Computed values

DFT-r2SCAN predicts that Hf5Zr2Co2Pd (P4/mbm) has a calculated energy gap of 0.00 eV.

DFT-HSE06 predicts that SrCaGe (P-62m) has a calculated energy gap of 0.21 eV.

DFT-HSE06 gives Tl$_3$InS$_2$ (thallium indium sulfide) (C2/m) a calculated energy gap of 0.00 eV.

r²SCAN+rVV10 gives AmCl5 (P-1) a calculated energy gap of 0.31 eV.

DFT-HSE06 gives BaVOF$_5$ (Pbcm) a calculated energy gap of 5.01 eV.

DFT-HSE06 gives stibiotantalite (TaSbO$_4$) a calculated energy gap of 4.21 eV. Measurements on it find a band gap of 3.7 eV (powder, diffuse reflectance).

DFT-r2SCAN predicts that Sc2CoNiIn4 (Amm2) has a calculated energy gap of 0.00 eV.

DFT-HSE06 gives Gd$_2$VZnAs$_2$O$_2$ (P$\bar{4}$m2) a calculated energy gap of 0.00 eV.

DFT-HSE06 gives YPt$_5$Sb (yttrium platinum antimonide) (P4/mmm) a calculated energy gap of 0.00 eV.

GW (G0W0 from r²SCAN) predicts that LiErO$_2$ (lithium erbium oxide) (P2$_1$/c) (remark: 4f levels left out) has a calculated energy gap of 6.62 eV.

DFT-HSE06 predicts that C$_{11}$H$_{17}$NO$_6$ (P2$_1$) has a calculated energy gap of 6.45 eV.

r²SCAN+rVV10 gives Y4SbTe3 (Cmmm) a calculated energy gap of 0.00 eV.

r²SCAN+rVV10 predicts that Na$_2$PbHfCl$_8$ (sodium lead hafnium chloride) (P2/m) has a calculated energy gap of 2.84 eV.

DFT-HSE06 predicts that Tl$_2$YGaBr$_6$ (thallium yttrium gallium bromide) (R3) has a calculated energy gap of 3.63 eV.

GW (G0W0 from r²SCAN) gives Li2MnBr4 (Cmmm) a calculated energy gap of 5.66 eV.

DFT-HSE06 gives Ba$_2$MoN$_3$ (barium molybdenum nitride) (Cmce) a calculated energy gap of 0.00 eV.